Simulation summary

[BEEF-vdW] Zr₅TiZn₂In₄ (space group I4/mmm, No. 139): atomic volume = 20.7 Å^3/atom
[PBEsol] HfZr3Au2 (space group P4mm): lowest zone-center optical phonon frequency (negative if imaginary) = 58.76 1/cm
[LDA] ordered Hf₀.₇₅Zr₀.₂₅C (space group Pmmm, No. 47), on the lattice of Hf3TaC4: computed electronic band gap = 0.00 eV
[PBEsol] ZrCu2Zn (space group Fm-3m): atomic volume = 14.4 Å^3/atom; vs lab value: volume 14.75 Å³/atom (diffraction)
[HSE06] Ru₂Rh₃Al₅ (space group P4/mmm, No. 123) (remark: doubtful: it includes the strain energy of another functional's geometry): ΔHf = -1.20 eV per atom
[PET-OMAD-S (machine-learned potential)] CdGaSbSe (space group R3m, No. 160): modulus of rigidity (Hill average) = 20.99 GPa, E_VRH = 55.03 GPa, elastic stiffness coefficient c11 = 81.87 GPa, elastic stiffness coefficient c12 = 33.99 GPa, elastic stiffness coefficient c13 = 28.50 GPa, elastic stiffness coefficient c33 = 90.19 GPa
[r²SCAN] MgIn2SnN4 (space group I-42m): hole effective mass (harmonic mean over directions) = 0.229 mₑ
[r²SCAN] Ti₂AgNiAl₂ (space group P-6m2, No. 187): density of states within about 0.2 eV of the Fermi energy = 0.895 states/eV per atom, intraband plasma frequency ωp (isotropic average) = 4.207 eV, in-plane Drude plasma frequency = 2.477 eV, Drude ħω_p (c-axis component) = 6.391 eV, direction-averaged ρλ = 9.894 10⁻¹⁶ Ω m², bulk resistivity × MFP, basal plane = 26.84 10⁻¹⁶ Ω m²
[WC] HfPd (space group Cmcm, No. 63): density of states within about 0.2 eV of the Fermi energy = 0.688 states/eV per atom, Fermi velocity averaged over the Fermi surface = 3.106 10⁵ m/s
[PBEsol] cobalt monoboride (CoB) (space group Cmcm, No. 63): electron-phonon coupling constant λ = 0.187, electronic mean free path ℓ at 300 K = 12.34 nm
[PBEsol] ordered Li₃Sb₀.₂₅As₀.₇₅ (space group Pm-3m, No. 221): birefringence Δn (ne − no) = 0.000
[r²SCAN] Ca2MoO5 (space group C2), at 6 GPa: lowest zone-center optical phonon frequency (negative if imaginary) = 160.6 1/cm